Simulation summary

Task: estimate the DFT (r2SCAN) result for CoKO2 (P4/nmm, #129).
Answer: largest atom-resolved magnetic moment 2.59 Bohr magnetons, saturation magnetisation μ_0M_s 0.00 T and energy change from FM to the most stable non-FM ordering -166 meV per magnetic atom

Q: What does r²SCAN+rVV10 give for EuKCl3 (Cmcm, #63) (remark: the magnetic order is undecided)?
A: The largest atom-resolved magnetic moment is 6.87 Bohr magnetons, the saturation magnetisation μ_0M_s is 0.58 T and the energy change from FM to the most stable non-FM ordering is 0.0 meV per magnetic atom.

Task: estimate the DFT (r2SCAN) result for Pd2Ni3Ca (P6/mmm, #191).
Answer: largest atom-resolved magnetic moment 0.78 Bohr magnetons, saturation magnetisation μ_0M_s 0.29 T, abs(P(EF)) 63 % and energy change from FM to the most stable non-FM ordering 15 meV per magnetic atom

Q: What does r²SCAN+U+rVV10 give for MoRbCl3 (C2/c, #15)?
A: The largest atom-resolved magnetic moment is 2.74 Bohr magnetons, the saturation magnetisation μ_0M_s is 0.00 T and the energy change from FM to the most stable non-FM ordering is -55 meV per magnetic atom.

Q: What does r²SCAN+rVV10 give for Fe5Cl14 (P-1, #2)?
A: The largest atom-resolved magnetic moment is 3.94 Bohr magnetons, the saturation magnetisation μ_0M_s is 0.00 T and the energy change from FM to the most stable non-FM ordering is -20 meV per magnetic atom.

Task: estimate the DFT (r2SCAN) result for PbRbO2 (R-3m, #166).
Answer: largest atom-resolved magnetic moment 0.10 Bohr magnetons, saturation magnetisation μ_0M_s 0.04 T, abs(P(EF)) 29 % and energy change from FM to the most stable non-FM ordering 1 meV per magnetic atom

Task: estimate the DFT (r2SCAN) result for EuCa2SbN (P4/mmm, #123).
Answer: largest atom-resolved magnetic moment 6.63 Bohr magnetons, saturation magnetisation μ_0M_s 0.68 T, abs(P(EF)) 86 % and energy change from FM to the most stable non-FM ordering 6 meV per magnetic atom

Task: estimate the DFT (r2SCAN) result for Cu2Li4Na3Cl11 (P-1, #2) (remark: the magnetic order is undecided).
Answer: largest atom-resolved magnetic moment 0.58 Bohr magnetons, saturation magnetisation μ_0M_s 0.05 T and energy change from FM to the most stable non-FM ordering 0.0 meV per magnetic atom

Q: What does r²SCAN+rVV10 give for CoTa8Te (P4/nmm, #129)?
A: The largest atom-resolved magnetic moment is 1.63 Bohr magnetons, the saturation magnetisation μ_0M_s is 0.07 T, the abs(P(EF)) is 7 % and the energy change from FM to the most stable non-FM ordering is 0.0 meV per magnetic atom.

Task: estimate the DFT (r2SCAN) result for Li6PdI8 (Fm-3m).
Answer: largest atom-resolved magnetic moment 0.98 Bohr magnetons, saturation magnetisation μ_0M_s 0.00 T and energy change from FM to the most stable non-FM ordering -40 meV per magnetic atom

Task: estimate the DFT (r2SCAN) result for CoTiSi (P-62m, #189).
Answer: largest atom-resolved magnetic moment 0.92 Bohr magnetons, saturation magnetisation μ_0M_s 0.00 T, abs(P(EF)) 0.0 % and energy change from FM to the most stable non-FM ordering -30 meV per magnetic atom

Task: estimate the DFT (PBE) result for rock-salt MnS.
Answer: largest atom-resolved magnetic moment 4.09 Bohr magnetons, saturation magnetisation μ_0M_s 0.00 T and energy change from FM to the most stable non-FM ordering -135 meV per magnetic atom
Experiment gives it an ordered moment of 5 μB (α, for Mn, low temperature, neutron diffraction).

Task: estimate the r²SCAN+U result for CoSrO3 (Cmcm, #63).
Answer: largest atom-resolved magnetic moment 2.93 Bohr magnetons, saturation magnetisation μ_0M_s 0.00 T and energy change from FM to the most stable non-FM ordering -191.6 meV per magnetic atom
Experiment gives CoSrO3 (Pm-3m) a net moment of 0.5 μB/atom (on a bulk sample). Experiment gives CoSrO3 (cubic perovskite, Pm-3m) an ordered moment of 2.1 μB (polycrystal, for Co, electrochemical synthesis).

Q: What does DFT (r2SCAN) give for Sn2FeMnCa2 (P-4m2, #115) (remark: the magnetic order is undecided)?
A: The largest atom-resolved magnetic moment is 4.04 Bohr magnetons, the saturation magnetisation μ_0M_s is 0.00 T, the abs(P(EF)) is 0.0 % and the energy change from FM to the most stable non-FM ordering is -112 meV per magnetic atom.

Task: estimate the DFT (r2SCAN) result for AlNiTi (Cmcm, #63).
Answer: largest atom-resolved magnetic moment 0.50 Bohr magnetons, saturation magnetisation μ_0M_s 0.00 T, abs(P(EF)) 0.0 % and energy change from FM to the most stable non-FM ordering -1 meV per magnetic atom

Task: estimate the r²SCAN+U result for NiSm2KO5 (Pnma, #62) (remark: 4f moments left out; the magnetic order is undecided).
Answer: largest atom-resolved magnetic moment 0.95 Bohr magnetons, saturation magnetisation μ_0M_s 0.09 T and energy change from FM to the most stable non-FM ordering 0.0 meV per magnetic atom

Task: estimate the r²SCAN+U result for Li2FeF4 (C2/m) (remark: the magnetic order is undecided).
Answer: largest atom-resolved magnetic moment 3.42 Bohr magnetons, saturation magnetisation μ_0M_s 0.62 T and energy change from FM to the most stable non-FM ordering -0.2 meV per magnetic atom

Task: estimate the r²SCAN+rVV10 result for TiOF (P2_1/m, #11).
Answer: largest atom-resolved magnetic moment 0.56 Bohr magnetons, saturation magnetisation μ_0M_s 0.00 T and energy change from FM to the most stable non-FM ordering -12 meV per magnetic atom

Task: estimate the DFT (PBE) result for GaZnPd4Mn2 (Cmmm, #65).
Answer: largest atom-resolved magnetic moment 3.84 Bohr magnetons, saturation magnetisation μ_0M_s 0.00 T, abs(P(EF)) 0.0 % and energy change from FM to the most stable non-FM ordering -109 meV per magnetic atom

Q: What does r²SCAN+U+rVV10 give for Fe2LiO3 (P2, #3)?
A: The largest atom-resolved magnetic moment is 3.86 Bohr magnetons, the saturation magnetisation μ_0M_s is 0.00 T and the energy change from FM to the most stable non-FM ordering is -34 meV per magnetic atom.

Q: What does DFT (r2SCAN) give for V2H (P42/mmc)?
A: The largest atom-resolved magnetic moment is 1.53 Bohr magnetons, the saturation magnetisation μ_0M_s is 0.32 T, the abs(P(EF)) is 35 % and the energy change from FM to the most stable non-FM ordering is 54 meV per magnetic atom.

Q: What does r²SCAN+U give for Mn9O10 (P2, #3)?
A: The largest atom-resolved magnetic moment is 4.01 Bohr magnetons and the energy change from FM to the most stable non-FM ordering is -92 meV per magnetic atom.

Task: estimate the r²SCAN+U result for V3Ra2K2F12 (P3m1, #156) (remark: the magnetic order is undecided).
Answer: largest atom-resolved magnetic moment 2.23 Bohr magnetons, saturation magnetisation μ_0M_s 0.12 T and energy change from FM to the most stable non-FM ordering -73 meV per magnetic atom

Q: What does r²SCAN+rVV10 give for VBiI5Br (P1, #1)?
A: The largest atom-resolved magnetic moment is 1.88 Bohr magnetons, the saturation magnetisation μ_0M_s is 0.08 T and the energy change from FM to the most stable non-FM ordering is 3 meV per magnetic atom.